Simulation summary

Formula	Space group	System	Method	Result	experiment
LiTl11Pa4F32	Imm2	-	PBE0	formation energy -3.0 eV per atom	-
CuSn2S4	P4332	-	r2SCAN+rVV10	magnetic moment 0.0 μB per atom	-
Sc2O2Se	P-3m1	-	r2SCAN meta-GGA	volume 14 Å³ per atom	-
Hf4N	P-3m1	-	r2SCAN meta-GGA	shear modulus 66 GPa; Young's modulus 172 GPa	-
trigonal FeCo₂Pt₆	P-31m	-	r2SCAN meta-GGA	largest atomic moment 3.41 μB; magnetisation 0.00 T; size of the spin polarisation at Fermi level 0.00 %; lead of parallel spins over the best other order -20 meV per magnetic atom	-
tetragonal Mn₂FeNi₄Cd₄	P4/mmm	-	r2SCAN meta-GGA	largest atomic moment 3.74 μB; magnetisation 0.81 T; size of the spin polarisation at Fermi level 23 %; lead of parallel spins over the best other order 9 meV per magnetic atom	-
orthorhombic HfTaCo₃Ga	Cmc2₁	-	r2SCAN meta-GGA	shear modulus 66 GPa; Young's modulus 175 GPa	-
triclinic lutetium pyrosilicate	P-1	-	r2SCAN meta-GGA	density 6.78 g/cm³; cohesive energy 6.90 eV/atom	Lu2Si2O7 (thortveitite type, monoclinic, C2/m): density = 6.23 g/cm³
orthorhombic CsNb₃O₈	Cmcm	-	r2SCAN meta-GGA	calculated least direct gap 3.29 eV	-
LaWB4	Cmmm	-	r2SCAN+rVV10	shear modulus 173 GPa; Young's modulus 405 GPa	-
tau-boride Ta₂Ni₂₁B₆(111)	-	NM calculation	r2SCAN meta-GGA	surface energy 2.5 J/m²	-
LiAlSi7C8	Cm	-	r2SCAN+rVV10	bulk modulus 210 GPa	-
trigonal Mn₂AlN₃	P-3m1	-	r2SCAN+rVV10	calculated band gap 0.0 eV	-
monoclinic Cu₄Si₄As₄SeS₃	Cm	-	HSE06 hybrid DFT	volume 20 Å³ per atom	-
monoclinic silver metaphosphate	P2₁/c	-	r2SCAN meta-GGA	formation energy -1.7 eV per atom	-
monoclinic Y₂₃AgAl₈O₄₈	Pm	gap: HSE06, wavelength: 589, thickness: 500	an independent-particle absorption spectrum (r2SCAN, shifted to HSE06's gap)	calculated height of the onset of absorption above the band gap 0.43 eV; refractive index at 589 nm 1.94; birefringence at 589 nm 0.091	-
monoclinic Al₂Si₃₄C₃₅O	Pm	-	r2SCAN meta-GGA	volume 10 Å³ per atom	-
orthorhombic K₂ZnS₂	Ibam	-	the study of doping limits (r2SCAN, against HSE06's band edges)	p-type doping limit above the valence-band top 0.11 eV; n-type doping limit below the conduction-band bottom 0.67 eV	-
trigonal KB₄O₆	P-3	-	r2SCAN meta-GGA	volume 12 Å³ per atom	-
trigonal Ba₂PdI₂	P-3m1	-	HSE06 hybrid DFT	calculated least direct gap 1.74 eV; calculated band gap with spin-orbit coupling 1.72 eV	-
PrCoGe	P4/nmm	no spin	r2SCAN meta-GGA	volume 20 Å³ per atom	PrCoGe (P4/nmm): volume = 19.67 Å³/atom (diffraction)
rhombohedral Ca₆La₁₄BeSn₇O₄₂	R3	-	HSE06 hybrid DFT	formation energy -2.9 eV per atom	-
monoclinic Pt₃AuHgIn	C2/m	-	r2SCAN meta-GGA	bulk modulus 163 GPa	-
NaCd2ScHf2S8	P2221	(110) surface	r2SCAN+rVV10	surface energy 0.6 J/m²	-